DFT results

formula & symmetry & experiment & functional & remark & top optical phonon [cm⁻¹] \\
\hline
lead chromate & Cmmm & PbCrO4 (P21/c): highest zone-centre phonon 879 cm⁻¹ (295 K, Raman scattering) & MACE-MPA-0 (machine-learned potential) & without LO-TO splitting & 618 \\
Mn$_2$PdNi & P4/mmm & - & PET-OMat-S (machine-learned potential) & without LO-TO splitting & 232 \\
PtPb4 & Ccce & - & PET-OMAD-S (machine-learned potential) & without LO-TO splitting & 111 \\
Co$_3$Pd & Pmmm & - & MEAM (force field) & without LO-TO splitting & 321 \\
Ga3Al2P3As2 & Imm2 & - & DFT (PBEsol) & without LO-TO splitting & 435 \\
InSbSe$_3$ & R3m & - & PET-OMAD-S+D3(BJ) (machine-learned potential) & without LO-TO splitting & 212 \\
HfZrAu$_4$ & C2/m & - & PET-OMAD-S (machine-learned potential) & without LO-TO splitting & 183 \\
Hf$_3$SSe$_5$ & Cm & - & PET-OMAD-S+D3(BJ) (machine-learned potential) & without LO-TO splitting & 297 \\
Ta5NbC3N3 & Amm2 & - & PET-OMAD-S (machine-learned potential) & without LO-TO splitting & 771 \\
VW$_2$N$_3$ & Amm2 & - & PET-OMat-S (machine-learned potential) & without LO-TO splitting & 610 \\
AuSn$_2$Sb$_2$ & Aea2 & - & SevenNet-l3i5 (machine-learned potential) & without LO-TO splitting & 115 \\
NbSiC$_2$ & P6$_3$mc & - & SevenNet-0 (machine-learned potential) & doubtful: it relaxed to a cell whose proportions differ from the given one's by over 8%; without LO-TO splitting & 783 \\
Nb$_3$CN$_2$ & P$\bar{6}$m2 & - & SevenNet-l3i5 (machine-learned potential) & without LO-TO splitting & 652 \\
CdSnS3 & R-3 & - & DFT (PBE) & without LO-TO splitting & 319 \\
Cd2Hg3Se2Te3 & Imm2 & - & DFT (PBEsol) & without LO-TO splitting & 170 \\
MgYRu & Cmcm & - & DFT (PBEsol) & without LO-TO splitting & 359 \\
FeCoNi & P3m1 & - & EAM (force field) & without LO-TO splitting & 270 \\
TaNbP$_2$ & Cm & - & PET-OMat-S (machine-learned potential) & without LO-TO splitting & 417 \\
IrCo2 & Immm & - & SevenNet-l3i5 (machine-learned potential) & without LO-TO splitting & 271 \\
Ta$_2$NbC$_3$ & C2/m & - & PET-OMat-S (machine-learned potential) & without LO-TO splitting & 658 \\
BaPbSn$_2$S$_4$ & C2/m & - & PET-OMat-S (machine-learned potential) & without LO-TO splitting & 224 \\
K4BePAs & R3m & - & DFT (PBE) & without LO-TO splitting & 810 \\
In$_4$GaAs$_5$ & R3m & In0.8Ga0.2As (alloy, F-43m): highest zone-centre phonon 250 cm⁻¹ (far-infrared reflectivity) & DFT (PBEsol) & without LO-TO splitting & 246 \\
Ga$_5$As$_4$Sb & R3m & - & MACE-MPA-0 (machine-learned potential) & without LO-TO splitting & 245 \\
PtNiAl$_2$ & P2$_1$ & - & MACE-MPA-0 (machine-learned potential) & without LO-TO splitting & 350 \\
Ti2ZrCN2 & I4/mmm & - & DFT (PBEsol) & without LO-TO splitting & 648 \\
RuNiSi$_2$ & P2$_1$ & - & PET-OMat-S (machine-learned potential) & without LO-TO splitting & 431 \\
ScInN$_2$ & P4/mmm & - & PET-OMAD-S+D3(BJ) (machine-learned potential) & without LO-TO splitting & 536 \\
WMoO4 & Cm & - & PET-MAD-S 1.6+D3(BJ) (machine-learned potential) & without LO-TO splitting & 747 \\
ZrSnS$_4$ & P2/m & - & PBE+D3(BJ) & without LO-TO splitting & 329 \\
ZnPdSr$_{2}$Si$_{6}$ & Cm, #8 & - & PET-OMat-S (machine-learned potential) & without LO-TO splitting & 335 \\
Mg3Zn2O5 & C2/m & - & rigid-ion Morse (force field) & without LO-TO splitting & 667 \\